First-principles data

| Compound | Space group | System | Method | Calculated E_g [eV] | measured |
|---|---|---|---|---|---|
| TiGeO4 | P21/c | constrained to the SnGeO4 lattice | HSEsol | 2.82 | - |
| sphalerite ZnSe | - | - | DFT (LDA) | 1.21 | band gap = 2.7 eV (p-type) |
| ZrSnTe4 | P-4m2 | - | AM05 | 0.00 | - |
| wurtzite AlN | - | - | hybrid DFT (HSE06) | 5.40 | band gap = 6.0 eV (wurtzite, 300 K) |
| Y2TaAsO8 | Cm | -3% biaxial strain in the (100) plane, other dimensions held | hybrid DFT (HSE06) | 4.67 | - |
| ordered Cd0.25Zn0.75Se | P-43m | constrained to the CdZn3S4 lattice | HSE06@PBE | 2.66 | Cd0.25Zn0.75Se (alloy, F-43m): band gap = 2.46 eV (film, 15 K, photoluminescence) |
| In6TeSSe4 | - | sheet | DFT (PBE) | 1.42 | - |
| double perovskite Na2LiAlH6 | - | [110] axis strained uniaxially by +1% | DFT (PBE) | 2.69 | - |
| CoRhIr2Cu2 | Pmm2 | - | DFT (PBE) | 0.00 | - |
| AsTaO4 | Cmmm | - | HSE06@PBE | 2.18 | - |
| beta-Sn3N4 | P63/m | under biaxial strain of -2% in the (0001) plane | HSEsol | 1.48 | unstrained Sn3N4 (Fd-3m): band gap = 1.6 eV (powder, soft X-ray absorption and emission spectroscopy) |
| Hf2Zr3TiN6 | P3m1 | under biaxial strain of -3.6% in the (0001) plane | DFT (PBE) | 0.00 | - |
| Zn6GaAl3O12 | Cm | under biaxial strain of +2% in the (001) plane | DFT (r2SCAN) | 1.92 | - |
| MnSe2 | Fd-3m | constrained to the MnS2 lattice | hybrid DFT (HSE06) | 0.00 | - |
| Cr2AlC MAX phase | P63/mmc | - | DFT (LDA) | 0.00 | band gap = 0 eV (a metal, no gap) |
| TaMoSe4 | - | ultrathin sheet, uniaxial strain of +1% in the sheet plane, transverse to the shortest primitive vector | DFT (LDA) | 0.00 | - |
| ilmenite NaSbO3 | - | +2.4% equibiaxial strain in (0001), other strain components zero | SCAN | 2.62 | unstrained NaSbO3 (ilmenite, R-3): band gap = 3.6 eV |
| ordered Ga0.5Al0.5As | R3m | constrained to the GaAlP2 lattice | HSE06@PBE | 1.92 | - |
| Hf5Nb3C8 | P4/mmm | ordering with P4/mmm symmetry, 17% of pairs unlike | DFT (PBEsol) | 0.00 | - |
| ordered Ge0.5Si2.5N4 | Pm | under biaxial strain of -2% in the (001) plane | DFT (PBEsol) | 4.10 | - |
| YRu4Al8 | I4/mmm | constrained to the YFe4Al8 lattice | RPBE | 0.00 | - |
| In2Al2S5O | C2 | [100] axis strained uniaxially by -2% | DFT (PBE) | 0.76 | - |
| K2LaAlTe4 | C2/m | - | vdW-DF-cx | 0.43 | - |
| beta-PbF2 | - | under +3% shear between [110] and [001] | GW (G₀W₀@PBE) | 6.16 | unstrained PbF2 (cubic, Fm-3m): band gap = 5.0 eV |
| Pd2Au3Cu2Si3 | P2/m | [010] axis strained uniaxially by +0.8% | DFT (PBE) | 0.00 | - |
| ordered SnS0.6Se1.4 | P3m1 | under biaxial strain of +1.5% in the (0001) plane | HSE06@PBE | 1.37 | - |
| TiRuTe | F-43m | under biaxial strain of +1.5% in the (111) plane | DFT (r2SCAN) | 0.90 | - |
| Sr2BiNbO6 | I4/m | at a pressure of 5 GPa | mBJ | 2.57 | - |
| SnZnO2 | P3m1 | - | DFT (PBE) | 0.53 | - |
| ordered Ga0.5Al0.5N | P3m1 | - | PW91 | 2.63 | - |
| ordered Al0.75In0.25N | Cmmm | - | r2SCANh | 4.79 | - |
| PbSe | - | ultrathin sheet, +2.4% equibiaxial in-plane strain | HSE06@PBE | 1.74 | - |